DFT results

HSE06 hybrid DFT predicts that In substituting for Tl (site 2 of 2) in NaTl3Cu4Te2O12 [C2/m] (1 in 6) (remark: not the ground state) has a theoretical maximum bandgap in the neighbourhood of the Fermi energy of 1.681 eV, a theoretical highest occupied to lowest unoccupied eigenvalue gap of 1.681 eV, a cell spin magnetic moment of 8 μB and a maximum local spin moment of 0.743 μB.

DFT-LDA gives I<sub>Se</sub> (3-fold site) in paraguanajuatite (Bi<sub>2</sub>Se<sub>3</sub>) (1 of 21 replaced) a theoretical maximum bandgap in the neighbourhood of the Fermi energy of 0.333 eV and a theoretical highest occupied to lowest unoccupied eigenvalue gap of 0.000 eV. Measurements on undoped Bi2Se3 (quintuple-layer structure, R-3m) find a band gap of 0.3 eV (ARPES).

N12-SX gives Hg substituting for Al in Cd4Al6O12Te [I-43m] (1 in 12) a theoretical maximum bandgap in the neighbourhood of the Fermi energy of 2.017 eV, a theoretical highest occupied to lowest unoccupied eigenvalue gap of 1.479 eV, a cell spin magnetic moment of 1 μB and a maximum local spin moment of 0.237 μB.

HSE06 hybrid DFT predicts that monoclinic Ga<sub>4</sub>Al<sub>2</sub>P<sub>3</sub>Sb<sub>3</sub> [Pm] has a theoretical maximum bandgap in the neighbourhood of the Fermi energy of 0.460 eV and a theoretical highest occupied to lowest unoccupied eigenvalue gap of 0.460 eV.

HSE06 hybrid DFT gives Al<sub>Sc</sub> in tetragonal ScSi<sub>2</sub>TaO<sub>8</sub> [I-4] (1 of 4 replaced) a theoretical maximum bandgap in the neighbourhood of the Fermi energy of 5.333 eV and a theoretical highest occupied to lowest unoccupied eigenvalue gap of 5.333 eV.

HSE06 hybrid DFT gives ThCr2Si2-type BaCu<sub>2</sub>S<sub>2</sub> (remark: doubtful) a theoretical maximum bandgap in the neighbourhood of the Fermi energy of 1.469 eV. When BaCu2S2 (α, Pnma) is measured, the band gap is 2.3 eV.

SOGGA11-X gives a neutral Mg interstitial in Mg2HgZnTe4 [Pm] (32-atom cell) a theoretical maximum bandgap in the neighbourhood of the Fermi energy of 2.611 eV and a theoretical highest occupied to lowest unoccupied eigenvalue gap of 2.611 eV.

CAM-B3LYP gives monoclinic Rb<sub>2</sub>CoI<sub>4</sub> [P2<sub>1</sub>/m] a theoretical maximum bandgap in the neighbourhood of the Fermi energy of 6.039 eV, a theoretical highest occupied to lowest unoccupied eigenvalue gap of 6.039 eV and a maximum local spin moment of 2.572 μB.

HSE03 predicts that Zn<sub>Li</sub> in beta-LiVPO<sub>5</sub> (1 of 4 replaced) (remark: doubtful) has a theoretical maximum bandgap in the neighbourhood of the Fermi energy of 1.283 eV.

r2SCAN meta-GGA predicts that Ni<sub>Zn</sub> (site 2 of 2) in orthorhombic ordered Cd<sub>0.25</sub>Zn<sub>0.75</sub>O [Pmm2] (1 of 12 replaced) has a theoretical maximum bandgap in the neighbourhood of the Fermi energy of 0.282 eV and a theoretical highest occupied to lowest unoccupied eigenvalue gap of 0.000 eV. Measurements on Cd0.25Zn0.75O (alloy, P63mc) find a band gap of 2.46 eV (film, near-band-edge luminescence).

r2SCAN+D3(BJ) predicts that orthorhombic Mg<sub>2</sub>LaNbN<sub>4</sub> [Pmn2<sub>1</sub>] has a theoretical maximum bandgap in the neighbourhood of the Fermi energy of 2.855 eV and a theoretical highest occupied to lowest unoccupied eigenvalue gap of 2.855 eV.

r2SCAN+D3(BJ) predicts that N<sub>O</sub> (site 3 of 3) in monoclinic V<sub>2</sub>O<sub>5</sub> [P2<sub>1</sub>/c] (5% N doping) (remark: doubtful) has a theoretical maximum bandgap in the neighbourhood of the Fermi energy of 1.377 eV. In the lab, undoped V2O5 (Pmmn) shows a band gap of 2.35 eV.